Computed values

With DFT (r2SCAN), we obtain for NaSr2 [I4/mmm] a formation energy per atom of 0.01 eV/atom.

With r2SCAN+rVV10, we obtain for PdNb2Te6 [P-31m] a formation energy per atom of -0.34 eV/atom.

With DFT (r2SCAN), we obtain for Sc8Ag7Ba16NaO32 [I4/mmm] a calculated energy band gap of 2.23 eV.

Calculations on an isolated Sn impurity in GaTi6C [R-3] with DFT (r2SCAN) yield a Sn solution enthalpy of -1.68 eV, a solution enthalpy ΔH_sol of Sn at the solid solubility limit of -0.31 eV and a misfit volume of Sn of 5.8 Å^3.

With DFT (r2SCAN), we obtain for MgCu2GeTe4 [I-42m] a formation energy per atom of -0.34 eV/atom.

With DFT (r2SCAN), we obtain for Cr2NiS4 [C2/m] a net magnetization of 0.00 μB per atom.

Calculations on anilite Cu7S4 with DFT (r2SCAN) yield a volume per atom of 15.2 A^3/atom. Experimentally, it has a volume of 15.48 Å³/atom (diffraction).

Calculations on Ni2NdSi2 [I4/mmm] with DFT (r2SCAN) yield a formation energy per atom of -0.82 eV/atom.